crystal  symmetry  method  volume [Å³ per atom]  experiment
1T-hafnium ditelluride  P-3m1  r2SCAN+rVV10  30.9  -
NaV2O4  C2/c  r2SCAN+U  11.9  volume 11.58 Å³/atom (293 K, diffraction)
MoTe  P6_3/m  GGA-PBEsol  26.4  -
copper germanium telluride (Cu2GeTe3)  Cc  r2SCAN meta-GGA  26.8  -
Pt3Ga5Ge  C2/c  r2SCAN meta-GGA  17.5  -
Ba3Te2Cl  I4/mmm  r2SCAN+rVV10  39.6  -
Sc2Ti2O7  C2/m  r2SCANh  13.0  -
Ba2Mg3Si4  C2/m  r2SCAN meta-GGA  24.3  -
ordered W0.75Mo0.25  Fm-3m  r2SCAN meta-GGA  15.8  -
Na32Mn7HfO32  P1  r2SCANh  13.4  -
WS7F48  Im-3m  r2SCAN+rVV10  14.1  -
Y8Ni8CuBi7  F-43m  r2SCAN meta-GGA  22.1  -
LaZrTa3O11  C2  r2SCAN+rVV10  13.3  -
Mn11Pd21  P4/mmm  r2SCAN meta-GGA  14.8  -
La8ZrTi7Sb8O48  P312  HSE06 hybrid DFT  13.7  -
zircon-type scandium vanadate  I4_1/amd  HSE06 hybrid DFT  11.7  volume 11.72 Å³/atom (diffraction)
Ti16SiC8As7  P-6m2  r2SCAN meta-GGA  13.2  -
ordered BiSe0.5S2.5  Cmcm  r2SCAN+rVV10  29.7  -
Pb2Y2O7  Fd-3m  r2SCAN+rVV10  13.7  -
Hf3ZrN3  I-43m  r2SCAN meta-GGA  13.4  -
AgAlTe2  I-42d  HSEsol  29.8  volume 29.31 Å³/atom (diffraction)
yttrium gallium garnet (Y3Ga5O12)  -  r2SCAN meta-GGA  11.6  volume 11.55 Å³/atom (diffraction)
orthorhombic iridium monosilicide  -  r2SCAN meta-GGA  14.1  volume 13.99 Å³/atom (diffraction)
K2TeCl4  I4/mmm  r2SCAN+rVV10  29.8  -
Sr4PI5  C2/m  r2SCAN meta-GGA  41.7  -
SrCa2Ti2O7  I4/mmm  HSE06 hybrid DFT  12.2  -
BaAs2O6  C2/c  r2SCAN meta-GGA  14.3  -
ZrMoO4  P2/c  r2SCAN+rVV10  11.9  -
Zr2Fe3Ge  P63/mmc  GGA-PBEsol  14.2  -
Li3InBi2  P-3m1  r2SCAN+rVV10  21.7  -
Ba8GaRh7F40  P-1  r2SCAN meta-GGA  14.2  -
Sm3Ni6Ga2  Im-3m  r2SCAN meta-GGA  16.2  volume 16.45 Å³/atom (diffraction)